Simulation summary

Calculations on Ga2 In1 Se3 [C2/m] with r2SCAN+D3(BJ) yield an average electron effective mass of 0.24 m_e.
With HSE06+D3(BJ), we obtain for antimony trioxide (Sb2O3) [P21/m] a computed lowest direct band-gap energy E_dir of 3.962 eV. Experimentally, Sb2O3 (Pccn) has an optical gap of 3.32 eV (taking the transition as direct, at an unstated temperature, by diffuse reflectance, on a powder).
Calculations on C1 V3 [Pmmn] with DFT-r2SCAN yield a density of states N(E) averaged over approximately EF ± 0.2 eV of 0.553 states/eV per atom.
With DFT-PBEsol, we obtain for NbNi2Al [P4/mmm] a V/N of 12.7 Å^3/atom.
Calculations on Ba1 Co1 O6 Sc1 [P312] with MACE-MPA-0 (machine-learned potential) yield an incompressibility of 91 GPa.
Calculations on Al1 Ge1 Te3 [P-31m] with r2SCAN+D3(BJ) yield a V/N of 29.7 Å^3/atom.
Calculations on Cr1 P1 Ru1 [Pnma] (+2.4% (001) biaxial strain) with DFT-r2SCAN yield a V/N of 13.8 Å^3/atom.
With PET-MAD-S 1.6 (machine-learned potential), we obtain for Cu2 Li1 Sc4 Zn1 [R-3m] a c44 of 37.62 GPa, a Hill-averaged Poisson ratio of 0.278, a longitudinal wave velocity of the polycrystalline aggregate of 5.495 km s⁻¹, a shear sound speed (polycrystalline) of 3.049 km s⁻¹ and a θD from elastic constants of 387.6 K.
Calculations on C48H20Cl4 [P-1] with LC-ωPBE yield a computed lowest direct band-gap energy E_dir of 6.760 eV.
With DFT-HSE06, we obtain for ordered Ga0.6Al0.4P0.4Sb0.6 [I-4m2] a computed lowest direct band-gap energy E_dir of 0.963 eV.
Calculations on ordered Ta1.5Nb0.5O5 [P1] (under uniaxial strain of +3% in the [100] direction, other dimensions fixed) with DFT-HSE06 yield a computed lowest direct band-gap energy E_dir of 4.513 eV.
Calculations on magnesium orthosilicate (Mg2SiO4) [P-3m1] with LAK yield an absorption edge at α = 10 μm⁻¹ of 7.030 eV, a 589 nm reflectivity of 5.667 %, a 589 nm refractive index of 1.625, an absorption index k at 589 nm of 0.000, a 193 nm refractive index of 1.858 and an absorption index k at 193 nm of 0.068. Experimentally, Mg2SiO4 (forsterite) has a refractive index of 1.67 (at 589 nm, single value for birefringent crystal).
Calculations on Au1 Ba2 Br1 O2 [R-3m] with BEEF-vdW (remark: doubtful) yield a harmonic average of the effective mass of holes over crystal directions of 4.926 m_e.
With DFT-PBEsol, we obtain for Cd1 I3 Na1 [R-3] (+2% (0001) biaxial strain) a V/N of 36.3 Å^3/atom.
Calculations on NbCrMo4 [Cmmm] with DFT-HSE06 yield a θD from elastic constants of 470.9 K.
With DFT-r2SCAN, we obtain for Mo3 Ta1 [Immm] (uniaxial [001] strain of +1%) a maximum first-shell bond length around tantalum of 2.806 Å and a mean ε_trans of -0.313 %.
With MACE-MPA-0 (machine-learned potential), we obtain for La2CoAuC [P4/mmm] a V/N of 20.8 Å^3/atom.
Calculations on KCO2H [Cmcm] (-1% biaxial strain in the (100) plane) with DFT-r2SCAN (remark: doubtful) yield a harmonic average of the effective mass of holes over crystal directions of 2.809 m_e.
Calculations on Al5 Co1 Ir4 [P4/mmm] (+2.4% (001) biaxial strain) with DFT-PBEsol yield a 589 nm reflectivity of 50.69 %, a 589 nm refractive index of 2.642, an absorption index k at 589 nm of 2.858, a 193 nm refractive index of 2.661 and an absorption index k at 193 nm of 1.772.
With r2SCAN+SOC, we obtain for ordered Cd0.5Hg0.5S [Pna21] (-0.75% (001) biaxial strain) a harmonic average of the effective mass of holes over crystal directions of 0.336 m_e.
Calculations on a sheet of VOCl with HSEsol yield a maximum local spin moment of 1.871 μ_B.
With DFT-HSE06, we obtain for ordered Cd0.5Zn2.5Ga2 [R-3m] (remark: doubtful: it includes the strain energy of another functional's geometry) an E_form of 0.05 eV atom⁻¹.
Calculations on Ca1 Cd1 O1 S1 [P63mc] with PBEsol+D3(BJ) yield an E_form of -1.91 eV atom⁻¹.
With DFT-r2SCAN, we obtain for Nb10 V1 [C2/m] a volumetric mass density of 8.400 g/cm³, a mean nearest-neighbour (NN) spacing of 2.794 Å, an a of 13.48 Å, a unit-cell edge length b of 4.648 Å, a unit-cell parameter c of 7.122 Å and a lattice angle β of the conventional cell of 119.8 degrees.